Within DFT (PBE), WMoGe (P3m1) (remark: doubtful) is found to have a density of states N(E) averaged over approximately EF ± 0.2 eV of 0.720 states/eV per atom.

Within DFT-LDA, B1 magnesium monoxide (+2.25% shear strain between [001] and [110]) is found to have a theoretical electronic band gap of 4.53 eV. When unstrained MgO (Fm-3m) is measured, the band gap is 7.83 eV.

Within PBEsol+D3(BJ), cubic Mg₃ZnO₄ (Pm3̄m) (-3% biaxial strain in the (001) plane, other dimensions held) is found to have an electron effective mass m* of 0.29 m0.

diamond-cubic germanium (+1.5% biaxial strain in the (001) plane) was studied in PW91, where its total energy per atom referenced to zero strain equals 3.570 meV atom⁻¹ and its average in-plane stress (σxx + σyy)/2 (tensile > 0) equals 1.594 GPa.

Within DFT (PBEsol), antifluorite K2Se (Fm-3m) is found to have a mass per unit volume of 2.392 g/cm³, a mean nearest-neighbour distance of 3.284 Å, a cell length a of 7.585 Å and a mean bond length between the K site and its 4 nearest neighbours of 3.284 Å. In experiments on it, the density is 2.29 g/cm³ and a = 7.676 Å (diffraction).

zinc-blende CdTe (F-43m) (+1.5% biaxial strain in the (001) plane) was studied in SCAN, where its electron effective mass m* equals 0.08 m0. Experiment gives unstrained CdTe (F-43m) an electron mass of 0.096 m_e.

Within DFT (PBE), rutile iridium(IV) oxide (at 1.5 GPa) is found to have a density of states N(E) averaged over approximately EF ± 0.2 eV of 0.511 states/eV per atom.

Within PBE0@PBE, trigonal MgCdZnS₃ (P3m1) is found to have a theoretical electronic band gap of 3.54 eV.